Computed values

crystal; space group; case; experimental value; functional; remark; valence band maximum below the vacuum level [eV]
radium telluride (RaTe); -; thin (110)-oriented layer, ~13 Å thick; -; DFT-HSE06; -; 4.2
stannous iodide (SnI2); C2/m; two-dimensional crystal, 2L; SnI2 (C2/m): ionisation energy = 5.64 eV (film, UPS); MGGAC; -; 6.1
Si; C2/m; (001) surface, 12.5 Å film, hydrogen-capped; -; DFT-HSE06; -; 4.8
Br1 K3 O1; P4/mbm; (100) surface plane, d_slab = 7.3 Å; -; mBEEF; -; 2.4
At1 Co1 O6 Ra1; P312; (11-20) surface plane, d_slab = 10.4 Å; -; SCAN+rVV10; -; 5.7
gallium monophosphide (GaP); P4_2/mnm; (001) surface plane, d_slab = 7.7 Å; GaP (F-43m): ionisation energy = 6.01 eV; DFT (LDA); -; 5.7
Hg2SeTe; Pmn21; (110) surface, 12.0 Å film; -; TASK; -; 5.6
Br2 Cd1 O2 Sn2; C2/m; two-dimensional crystal, layer count 1; -; rVV10; -; 6.0
CuBiS2; Fdd2; (100) surface, 7.6 Å film; -; DFT-r2SCAN; -; 4.3
Cd1 K2 P2 Rb2; R-3m; (11-20) surface plane, d_slab = 11.6 Å; -; SG4; -; 2.4
Bi1 Ca1 Li1; Pnma; (001) surface plane, d_slab = 12.6 Å; -; DFT-HSE06; -; 2.9
Bi1 Li1 Sn3 Te5; R3m; (11-20) surface plane, d_slab = 4.4 Å; -; N12; -; 4.4
La2ZnCrO6; R-3; (11-20) surface, 5.5 Å film; -; HSEsol; -; 6.0
Cd1 Hg2 S2 Se1; Cmc2_1; (010) surface plane, d_slab = 7.3 Å; -; DFT-r2SCAN; -; 5.9
magnesium boronitride (Mg3BN3); P4/mmm; (110) surface plane, d_slab = 4.4 Å; -; DFT-HSE06; -; 4.8
Li1 O4 Rb1 W1; I-4; (100) surface plane, d_slab = 11.5 Å; -; DFT-PBEsol; -; 6.7
Hf2SnS5Se; -; Zr substituting for Hf (next to 6 S) in a sheet, 1 in 6; -; DFT (LDA); doubtful; 6.5
SnGeTe2; Pmc21; sheet, 2 layers; -; DFT (LDA); doubtful: the cells may differ in a second way, such as a distortion that only some of them made, so their differences needn't come from the stated change; 4.1
potassium dititanate (K2Ti2O5); C2/m; (010) surface plane, d_slab = 7.5 Å; -; DFT-HSE06; -; 6.4
Br6 Cd1 In1 Tl1; -; thin (11-20)-oriented layer, ≈10 Å thick, Br → Cl substitution at the outermost Br sites; -; HISS+SOC; -; 8.1
S2 Sn1 Sr1; Pmn2_1; (100) surface plane, d_slab = 10.4 Å; -; DFT-PBEsol; -; 3.8
ordered HfSe1.2Te0.8; Cm; two-dimensional crystal, layer count 1; -; HSE06+D3(BJ); doubtful: this k-mesh is coarse for a metal; 5.2
Cu2 S3 Si1; Imm2; (010) surface plane, d_slab = 10.8 Å; -; DFT-r2SCAN; -; 4.8
ordered GaSe0.5S0.5; -; two-dimensional crystal; -; MS-B86bl; -; 5.9
Cd3 Se1 Te2; Cc; (010) surface plane, d_slab = 6.7 Å; -; HISS; -; 6.0
SrZn2P2; I4/mmm; (101) surface, 11.2 Å film; SrZn2P2 (P-3m1): ionisation energy = 5 eV (powder, photoelectron yield spectroscopy); DFT-PBEsol; -; 4.7
cristobalite-type germanium(IV) oxide; P4_12_12; (101) surface plane, d_slab = 4.1 Å; -; DFT-PBEsol; -; 8.4
Ba5P4; Cmce; (001) surface, 16.7 Å film; -; mBEEF; -; 2.3
WMo4S4Se6; -; sheet; -; DFT-PBEsol; doubtful; 5.7
Bi2 Cd1 Sn1; I-42d; (110) surface plane, d_slab = 4.7 Å; -; DFT-HSE06; -; 4.9
Al1 As5 B1 Ga3; Imm2; (100) surface plane, d_slab = 3.8 Å; -; DFT-r2SCAN; -; 5.3
mixed-valence perovskite CsAuBr3; -; (100) surface plane, d_slab = 3.8 Å; -; DFT-r2SCAN; -; 5.9